DFT results

With OFR2, we obtain for Pb2S3SeZn2 [Pm] a directionally averaged hole effective mass (harmonic mean) of 0.777 m₀.
With optPBE-vdW, we obtain for AuNb7 [P4/mmm] (pressure: 8 GPa) a calculated electronic band gap of 0.00 eV.
When unstrained Zn2V2O7 (C2/c) is measured, the static permittivity is 9.67 (polycrystal, microwave dielectric measurement). With r2SCAN, we obtain for α-zinc pyrovanadate (uniaxial [001] strain of -1.5%) a static dielectric constant of 9.4.
Calculations on H6Mg2Sr [P4/mmm] (pressure: 4 GPa) with HSE06 yield a calculated minimum vertical band gap of 3.730 eV.